Ca$_{2}$TiSnO$_{6}$ [No. 38] by DFT (PBEsol) => V/N 12.5 Å³ per atom
ordered In$_{2.5}$Al$_{0.5}$N$_{2}$P [No. 8], +2.4% uniaxial strain along [100] by DFT (PBE) => V/N 18.1 Å³ per atom
Rb2PdI6 [Fm-3m], +3% uniaxial strain along [111] by DFT (PBEsol) => V/N 38.0 Å³ per atom; vs experimental value: unstrained Rb2PdI6 (Fm-3m): volume = 38.87 Å³/atom (diffraction)
EuLuCuS$_{3}$ [No. 63] by PBE+U => V/N 21.1 Å³ per atom